Simulation summary

Task: estimate the PBEsol result for rhombohedral NiCoCrTiSb2 (space group R3m) ((1,1) superlattice).
Answer: atomic volume 16 Å³/atom

Q: What does PBE give for stannite SnMnCu2S4?
A: The net magnetic moment μ is 0.6 μ_B/atom.
When SnMnCu2S4 (I-42m) is measured, the saturation moment per atom is 0.5875 μB (in a saturating field, 1.4 K, vibrating-sample magnetometry).

Q: What does r2SCAN give for TiSiGe2 (space group P-4m2) (1 + 1 superlattice) (remark: doubtful: it includes the strain energy of another functional's geometry)?
A: The heat of formation is 0.3 eV per atom.

Q: What does PET-OMat-S (machine-learned potential) give for rhombohedral Ag4Pt (space group R-3m)?
A: The atomic volume is 17 Å³/atom.

Task: estimate the MACE-MPA-0 (machine-learned potential) result for hexagonal Zr4C2SeS (space group P-6m2) ((1,1) superlattice).
Answer: compression modulus 162 GPa

Q: What does r2SCAN give for fcc Cu?
A: The atomic volume is 11 Å³/atom.
In experiments on Cu (Fm-3m), the volume is 11.50 Å³/atom (diffraction).

Task: estimate the PBE result for monoclinic AlGa2InAs2P2 (space group Pm) ((1,1) superlattice).
Answer: hole effective mass mh* harmonically averaged over directions 0.167 m₀

Task: estimate the PET-MAD-S 1.6+D3(BJ) (machine-learned potential) result for an isolated sheet of Bi2Te2S (180°-twisted bilayer, Te-on-Te stacking).
Answer: interlayer binding energy of the bilayer 0.185 J m-2